[r2SCAN] natrite (sodium carbonate), +2% biaxial strain in the (010) plane, other dimensions held: mean distance to the nearest neighbour = 1.680 Å, shortest distance from Na to its first shell of neighbours = 2.303 Å, longest distance from Na to its first shell of neighbours = 3.224 Å
[PBEsol] CoNi3Si8 (space group C2/m), +1% uniaxial strain along [010]: density of states within about 0.4 eV of the Fermi level = 0.201 states/eV per atom, energy relative to the unstrained cell = 0.716 meV/atom, uniaxial stress, positive in tension = 1.892 GPa
[PBEsol] Heusler SnAg2Li (space group Fm-3m, No. 225): elastic constant C44 = 47.28 GPa, Poisson's ratio (Hill average) = 0.371
[PBE+D3(BJ)] copper(II) selenide (space group Pmmn, No. 59), on the lattice of CuTe: computed band gap = 0.00 eV
[HSEsol] Bi2SSe2, sheet: computed smallest direct gap = 1.705 eV
[PBE] orthorhombic perovskite barium metaplumbate, started as Imma (remark: doubtful: it includes the strain energy of another functional's geometry): energy relative to the Pm-3m structure = -33.62 meV/atom
[PET-OMat-S (machine-learned potential)] ordered Al0.25In0.75P (space group P-43m, No. 215): volume = 24.9 Å³/atom
[rev-vdW-DF2] NbReS4 (space group P-6m2), at 0.5 GPa: change in volume = -1.016 %
[optB88-vdW] silver indium selenide (space group R-3m, No. 166), +0.8% uniaxial strain along [1-100]: volume = 23.5 Å³/atom; vs lab value: unstrained AgInSe2 (I-42d): volume 27.27 Å³/atom (diffraction)
[PBE] CoCr4Hf9 (space group P63/mmc, No. 194): energy of formation = -0.06 eV/atom
[r2SCAN] Heusler Fe2MnSi, +2% uniaxial strain along [111]: net moment = 0.75 μB/atom; vs lab value: unstrained Fe2MnSi (L2_1, Fm-3m): saturation moment per atom 0.44 μB
[LDA] AlSc3O6 (space group R32, No. 155) (remark: doubtful): hole mass (harmonic mean over directions) = 1.308 m_e
[PBE] CuPdLi (space group Imma, No. 74) (remark: doubtful): volume = 15.4 Å³/atom
[PW91] 3R-copper aluminum oxide: computed smallest direct gap = 2.731 eV
[PBEsol] Mg3Cd5 (space group P3m1), -3% uniaxial strain along [1-100]: mean transverse strain = 1.211 %
[PW91] TaAsO5 (space group Pnma, No. 62): computed band gap = 2.91 eV
[PBEsol] B2 CoFe (space group Pm-3m): lattice constant a = 2.810 Å, density = 8.589 g/cm³, mean distance to the nearest neighbour = 2.434 Å; vs lab value: a = 2.856 Å (wairauite), density 8.23 g/cm³ (wairauite, calculated from X-ray cell)
[GFN1-xTB (tight binding)] R8 germanium, +3% biaxial strain in the (0001) plane: density of states within about 0.2 eV of the Fermi level = 0.102 states/eV per atom, energy relative to the unstrained cell = 14.58 meV/atom, mean in-plane stress, positive in tension = 3.180 GPa
[PBE] WCrSiN (space group Pmm2): energy of formation = -0.14 eV/atom
[MACE-MPA-0 (machine-learned potential)] Na2HI (space group P4/mmm, No. 123), at 1 GPa: volume = 23.6 Å³/atom
[PBEsol] wurtzite zinc sulfide: bulk modulus = 72 GPa; vs lab value: bulk modulus 80 GPa (energy-dispersive x-ray diffraction in a diamond anvil cell)
[PBE] Ni2PdCo (space group C2/m, No. 12): lattice constant a = 8.478 Å, lattice constant b = 2.601 Å, lattice constant c = 4.480 Å, density = 9.668 g/cm³, mean distance to the nearest neighbour = 2.514 Å, β of the conventional cell = 100.5 °
[LDA] ordered TiS1.5Se0.5 (space group P3m1, No. 156): computed band gap = 0.00 eV
[PBEsol] fluorite-type PtAl2 (space group Fm-3m): density of states within about 0.2 eV of the Fermi level = 0.390 states/eV per atom, mean Fermi velocity = 9.970 10⁵ m/s, shear modulus (Hill average) = 41.45 GPa, Young's modulus (Hill average) = 113.1 GPa, elastic constant C11 = 185.2 GPa, elastic constant C12 = 115.5 GPa
[PBE] W3Ta2ZrC6 (space group Cm, No. 8), -0.8% uniaxial strain along [010]: density of states within about 0.4 eV of the Fermi level = 0.373 states/eV per atom, energy relative to the unstrained cell = 0.969 meV/atom, uniaxial stress, positive in tension = -3.319 GPa
[MEAM (force field)] 33R-silicon carbide (space group R3m, No. 160), -3% uniaxial strain along [11-20]: volume = 10.2 Å³/atom; vs lab value: unstrained SiC (P3m1): volume 10.33 Å³/atom (diffraction)
[PBEsol] ordered SrHf0.5Zr0.5O3 (space group Fm-3m, No. 225): computed band gap = 3.48 eV
[PBEsol] NiCrBi2O6 (space group P4mm, No. 99): density = 8.654 g/cm³, mean distance to the nearest neighbour = 1.975 Å, lattice constant a = 3.734 Å, lattice constant c = 8.595 Å, mean distance from the Ni site to its 6 nearest neighbours = 2.043 Å
[PBE+U] CoIO4 (space group Pnma): volume = 14.2 Å³/atom
[PBE] tantalum disulfide, free-standing 2D crystal: work function = 5.97 eV
[LDA] Al2GaP2As (space group Cm, No. 8) (remark: doubtful): mean electron mass = 0.32 m_e
[PBEsol] BAlNSb (space group Pmm2, No. 25), at 12 GPa: computed band gap = 0.00 eV